| formula | space group | case | experiment | method | remark | result |
|---|---|---|---|---|---|---|
| TiWN | P3m1 | - | - | DFT-PBE | - | density of electronic states g(E) within roughly 0.2 eV on either side of the Fermi level 0.427 states/eV per atom; Fermi velocity averaged over the Fermi surface 5.232 10⁵ m/s |
| gamma-CuBr | F-43m | - | volume 23.09 Å³/atom (diffraction) | DFT-PBEsol | - | volume per atom 21.7 Å^3/atom |
| Mg<sub>3</sub>NF<sub>3</sub> | Pm-3m, cubic | biaxially strained by +2.4% in the (111) plane | - | DFT-PBE | - | strain energy 9.391 meV per atom; average in-plane normal stress (+ tensile, − compressive) 5.366 GPa |
| ZrMoNb2N4 | P-6m2 | - | - | rev-vdW-DF2 | - | density of electronic states g(E) within roughly 0.2 eV on either side of the Fermi level 0.380 states/eV per atom |
| ScInN<sub>2</sub> | R3m, rhombohedral | - | - | DFT-PBE | - | average electron effective mass 0.20 m0 |
| Li<sub>3</sub>Sb | Fm-3m, cubic | - | - | DFT-PBEsol | - | softest optical mode frequency at q = 0 (negative if unstable) 178.4 cm-1; mean clamped-ion dielectric constant 10.00; long-wavelength refractive index n<sub>∞</sub> averaged over polarisation directions 3.163; birefringence (n<sub>e</sub> − n<sub>o</sub>) 0.000 |
| Zn<sub>2</sub>STe | P-4m2, tetragonal | biaxially strained by +1.2% in the (001) plane | - | DFT-PBEsol | - | aggregate compressional wave velocity V<sub>P</sub> 4.337 km/s; shear sound speed (polycrystalline) 2.320 km/s; Θ<sub>D</sub> (elastic) 269.1 K |
| CsCl-type LaMg | - | -1% [001] uniaxial strain | - | PET-OMat-S (machine-learned potential) | without LO-TO splitting | highest phonon wavenumber at q = 0 (without LO–TO splitting) 193 cm-1 |
| SrB<sub>6</sub> | Pm-3m, cubic | - | Debye temperature 889 K | PET-OMAD-S (machine-learned potential) | - | aggregate compressional wave velocity V<sub>P</sub> 9.078 km/s; shear sound speed (polycrystalline) 5.778 km/s; Θ<sub>D</sub> (elastic) 866.6 K |
| VCoSi | F-43m | - | - | PET-OMat-S (machine-learned potential) | - | Hill shear modulus 95.72 GPa; E<sub>VRH</sub> 245.9 GPa; elastic modulus C<sub>11</sub> 315.0 GPa; elastic modulus C<sub>12</sub> 128.0 GPa; elastic modulus C<sub>44</sub> 97.23 GPa; Poisson's ratio from the Hill-averaged bulk and shear moduli 0.285 |
| AlNiIrTa | P4mm, tetragonal | - | - | DFT-PBEsol | - | E<sub>f</sub> -0.62 eV per atom |
| Cu | - | - | volume 11.58 Å³/atom (diffraction) | DFT-PBEsol | - | volume per atom 11.3 Å^3/atom |
| MoW<sub>2</sub>TaC<sub>4</sub> | Pmm2, orthorhombic | - | - | DFT-r2SCAN | - | density of electronic states g(E) within roughly 0.2 eV on either side of the Fermi level 0.339 states/eV per atom; Hill shear modulus 238.3 GPa; E<sub>VRH</sub> 587.1 GPa; Poisson's ratio from the Hill-averaged bulk and shear moduli 0.232; aggregate compressional wave velocity V<sub>P</sub> 7.112 km/s; shear sound speed (polycrystalline) 4.201 km/s |
| AlBNP | P3m1, trigonal | under an applied pressure of 4 GPa | - | DFT-PBEsol | - | relative volume variation -2.200 % |
| Zn<sub>3</sub>BeS<sub>4</sub> | P-43m, cubic | - | - | DFT-PBE | - | volume per atom 18.6 Å^3/atom |
| rocksalt LiCl | Fm-3m, cubic | - | - | DFT-r2SCAN | doubtful | directionally averaged hole effective mass (harmonic mean) 1.144 m0 |